Q: What does DFT-LDA give for MnFe8Ni3 (space group Pmmm)?
A: The density of states within about 0.4 eV of the Fermi level is 1.321 states/eV per atom, the spin polarisation near the Fermi level is -22.85 % and the largest spin moment on one atom is 2.661 μB.

Task: estimate the HSE06 hybrid DFT result for Hf6SnBi2 (space group P-62c, no. 190).
Answer: density of states within about 0.4 eV of the Fermi level 0.421 states/eV per atom

Experimentally, unstrained CrB2 (hexagonal C32 (AlB2-type), P6/mmm) has an ordered moment of 0.5 μB (single crystal, for Cr, neutron scattering).
Q: What does rVV10 give for AlB2-type chromium diboride (ε = +1% along [0001], all other strain components zero)?
A: The density of states within about 0.4 eV of the Fermi level is 0.713 states/eV per atom, the largest spin moment on one atom is 1.408 μB, the energy relative to the unstrained cell is 0.855 meV/atom and the uniaxial stress, positive in tension is 3.565 GPa.

Task: estimate the MS2 result for MnSnS4 (space group P2/m) (spins ferromagnetic).
Answer: density of states within about 0.4 eV of the Fermi level 0.100 states/eV per atom, spin polarisation near the Fermi level 0.81 % and largest spin moment on one atom 2.974 μB

Task: estimate the r²SCAN+D3(BJ)+SOC result for Sb5GaP5As (space group Pmm2, no. 25).
Answer: density of states within about 0.4 eV of the Fermi level 0.345 states/eV per atom

Q: What does SCAN give for Co3GaAl2 (space group I4/mmm, no. 139) (I4/mmm-ordered, unlike-pair fraction 67%)?
A: The density of states within about 0.4 eV of the Fermi level is 0.494 states/eV per atom.

Task: estimate the MVS result for Hf3PtS4Te4 (space group P2/m, no. 10) (ε_biax = +1% in the (100) plane).
Answer: density of states within about 0.4 eV of the Fermi level 0.222 states/eV per atom

Q: What does r2SCAN meta-GGA give for Cu2CrSiSe4 (space group Pmn2_1, no. 31)?
A: The density of states within about 0.4 eV of the Fermi level is 0.282 states/eV per atom, the spin polarisation near the Fermi level is 96.91 % and the largest spin moment on one atom is 3.838 μB.

Task: estimate the HSE06 hybrid DFT result for ScZr3Co8 (space group R3m, no. 160) (remark: doubtful: a missing or small moment may come from starting with too little spin, or none).
Answer: density of states within about 0.4 eV of the Fermi level 0.792 states/eV per atom

Q: What does r2SCAN meta-GGA give for Ga5AlN2Sb4 (space group C2, no. 5)?
A: The density of states within about 0.4 eV of the Fermi level is 0.161 states/eV per atom.

Q: What does GGA-PBEsol give for Pu3Sn (space group P4mm, no. 99) (+1.5% biaxial strain parallel to (100), zero out-of-plane strain)?
A: The density of states within about 0.4 eV of the Fermi level is 3.397 states/eV per atom and the mean in-plane stress, positive in tension is 2.010 GPa.

Measurements on unstrained CrN (phase not stated) find an ordered moment of 2.36 μB (for Cr, 4.2 K, low-temperature distorted phase, neutron diffraction).
Q: What does PBEsol+SOC give for chromium mononitride (space group I4/mmm, no. 139) (uniaxially strained by -3% along [100])?
A: The density of states within about 0.4 eV of the Fermi level is 0.730 states/eV per atom, the largest spin moment on one atom is 2.066 μB and the largest orbital moment on one atom, in size is 0.028 μB.

Q: What does r2SCAN meta-GGA give for In5AlP3Sb3 (space group Amm2, no. 38) (uniaxially strained by +0.8% along [010])?
A: The density of states within about 0.4 eV of the Fermi level is 0.342 states/eV per atom, the energy relative to the unstrained cell is 0.598 meV/atom and the uniaxial stress, positive in tension is 0.888 GPa.

Q: What does HSE06 hybrid DFT give for NiPtAg12 (space group P-1, no. 2)?
A: The density of states within about 0.4 eV of the Fermi level is 0.283 states/eV per atom.

Task: estimate the GGA-PBEsol result for Nb8CuNi3Ga12 (space group R-3m).
Answer: density of states within about 0.4 eV of the Fermi level 0.475 states/eV per atom

Task: estimate the r2SCAN meta-GGA result for Sr2CuNiO3Se (space group P4/nmm, no. 129).
Answer: density of states within about 0.4 eV of the Fermi level 0.349 states/eV per atom, spin polarisation near the Fermi level 25.62 % and largest spin moment on one atom 1.068 μB